NbW3Se6Te2 [Pm], -0.8% [010] uniaxial strain by WC -> calculated band gap 0.00 eV
Si2GeO6 [C2], (010)-plane biaxial strain: +0.8% by HSE06@PBE -> calculated band gap 6.43 eV
GeSb2Te4, sheet by PBE0@PBE -> calculated band gap 1.57 eV
Sn2S3Se [P3m1], +1.5% biaxial strain in the (11-20) plane by PBE0@PBE -> calculated band gap 1.91 eV
Na2SO [P31m] by B3LYP -> calculated band gap 2.79 eV
ordered In0.5Al0.5As [R3m], pressurized to 8 GPa by GW (G0W0@PBEsol) -> calculated band gap 1.45 eV
ordered W0.75Mo0.25S2 [P-6m2], (0001)-plane biaxial strain: -4.5% by GW (G0W0@PBEsol) -> calculated band gap 1.42 eV [experimental value: W0.75Mo0.25S2 (alloy, P63/mmc): optical gap = 1.9 eV (1 layer, reflectance contrast at room temperature)]
Ga3AlN4 [P-43m], +3% biaxial strain in the (110) plane by GW (G0W0@PBE) -> calculated band gap 3.17 eV [experimental value: Al0.25Ga0.75N (alloy): optical gap = 4.2 eV (film, nanostructure, 10 K, approximate absorption edge, waveguide layer in GaN quantum dot heterostructure, photoluminescence excitation)]